Simulation summary

PET-MAD-S 1.6 (machine-learned potential) predicts that triclinic GaAlNb<sub>7</sub>TaGe<sub>2</sub> (space group P1) has an E<sub>f</sub> of -0.39 eV per atom. DFT-r2SCAN predicts that rhombohedral rubidium thallium barium bromide RbTlBa<sub>2</sub>Br<sub>6</sub> (space group R3) has an E<sub>f</sub> of -2.18 eV per atom. DFT-HSE06 predicts that orthorhombic barium platinum phosphide BaPt<sub>2</sub>P<sub>4</sub> (space group Immm) has an E<sub>f</sub> of -0.82 eV per atom. r2SCAN+SOC predicts that rhombohedral Sc<sub>2</sub>S<sub>2</sub>Te (space group R3m) (remark: doubtful: it includes the strain energy of another functional's geometry) has an E<sub>f</sub> of -1.87 eV per atom. DFT-r2SCAN predicts that cubic intermetallic RuZnGaAl (space group F-43m) has an E<sub>f</sub> of -0.12 eV per atom. rVV10 predicts that YBiO2I2 (space group P4mm) has an E<sub>f</sub> of -2.13 eV per atom. vdW-DF-C09 gives Mo2RhAl (space group Pmmm) (remark: doubtful: it includes the strain energy of another functional's geometry) an E<sub>f</sub> of -0.23 eV per atom. N12 predicts that tetragonal intermetallic Sc<sub>3</sub>AgIn<sub>2</sub> (space group P4/mmm) has an E<sub>f</sub> of -0.36 eV per atom. DFT (LDA) predicts that hexagonal PbMgSSe (space group P-6m2) has an E<sub>f</sub> of -0.92 eV per atom. DFT-PBEsol predicts that Ba4Zn4SiGePb2 (space group Imm2) has an E<sub>f</sub> of -0.41 eV per atom. DFT (LDA) gives orthorhombic Ga<sub>5</sub>P<sub>3</sub>As<sub>2</sub> (space group Imm2) an E<sub>f</sub> of -0.35 eV per atom. r2SCAN+rVV10 gives trigonal Sn<sub>3</sub>S<sub>3</sub>Se<sub>2</sub>Te (space group P3m1) an E<sub>f</sub> of -0.43 eV per atom. optB88-vdW predicts that tetragonal Ba<sub>3</sub>SiO<sub>5</sub> (space group I4/mcm) (remark: doubtful: it includes the strain energy of another functional's geometry) has an E<sub>f</sub> of -3.22 eV per atom. Experimentally, AuCu (P4/mmm) has a formation enthalpy of -18 kJ/mol. r2SCAN+rVV10 gives tetragonal intermetallic AuCu (space group I4<sub>1</sub>/amd) (remark: doubtful: it includes the strain energy of another functional's geometry) an E<sub>f</sub> of -0.04 eV per atom. r2SCAN+rVV10 gives rhombohedral ZrTeH<sub>2</sub> (space group R-3m) an E<sub>f</sub> of -0.71 eV per atom. GAM predicts that monoclinic calcium zinc phosphide Ca<sub>3</sub>Zn<sub>2</sub>P<sub>4</sub> (space group C2/m) has an E<sub>f</sub> of -0.47 eV per atom. r2SCAN-L predicts that trigonal NbTiCN (space group P-3m1) has an E<sub>f</sub> of -0.99 eV per atom. DFT-PBEsol predicts that hexagonal intermetallic NbNiAg (space group P6<sub>3</sub>/mmc) has an E<sub>f</sub> of 0.07 eV per atom. DFT-HSE06 predicts that cubic intermetallic MoRuNiAl (space group F-43m) (remark: doubtful) has an E<sub>f</sub> of -0.30 eV per atom. TPSS gives rhombohedral cadmium mercury beryllium telluride Cd<sub>2</sub>HgBe<sub>2</sub>Te<sub>5</sub> (space group R3m) (remark: doubtful: it includes the strain energy of another functional's geometry) an E<sub>f</sub> of -0.23 eV per atom. DFT-HSE06 predicts that orthorhombic copper sulfide Cu<sub>3</sub>S (space group Cmcm) (remark: doubtful: it relaxed to a cell whose proportions differ from the given one's by over 8%) has an E<sub>f</sub> of 0.03 eV per atom. SCAN+rVV10 gives tetragonal intermetallic BaYLiAg (space group I4/mmm) an E<sub>f</sub> of -0.12 eV per atom. rSCAN predicts that cubic intermetallic CaPdAu<sub>4</sub> (space group F-43m) (remark: doubtful: it includes the strain energy of another functional's geometry) has an E<sub>f</sub> of -0.41 eV per atom. DFT-r2SCAN predicts that AgAl3As2Se2 (space group P-4m2) has an E<sub>f</sub> of -0.67 eV per atom. DFT-r2SCAN predicts that orthorhombic Mg<sub>3</sub>Rb<sub>2</sub>GeP<sub>4</sub> (space group C222) has an E<sub>f</sub> of -0.65 eV per atom. DFT-r2SCAN gives monoclinic copper scandium aluminum oxide Cu<sub>3</sub>Sc<sub>2</sub>AlO<sub>6</sub> (space group C2/m) an E<sub>f</sub> of -2.49 eV per atom. MACE-MPA-0 (machine-learned potential) predicts that MgTiZn2 (space group Fm-3m) has an E<sub>f</sub> of -0.11 eV per atom. SevenNet-l3i5 (machine-learned potential) predicts that Sc2BAlN4 (space group P3m1) has an E<sub>f</sub> of -1.10 eV per atom. AM05 gives hexagonal potassium gold iodide KAuI<sub>2</sub> (space group P6<sub>3</sub>/mmc) an E<sub>f</sub> of -0.79 eV per atom. RPA@r2SCAN gives rhombohedral magnesium aluminum hafnium oxide MgAl<sub>2</sub>HfO<sub>6</sub> (space group R3) an E<sub>f</sub> of -3.38 eV per atom. MS-B86bl predicts that BaSr4N2Te2 (space group C2/m) has an E<sub>f</sub> of -0.98 eV per atom. DFT-PBEsol predicts that ScInS2 (space group R-3m) has an E<sub>f</sub> of -1.36 eV per atom.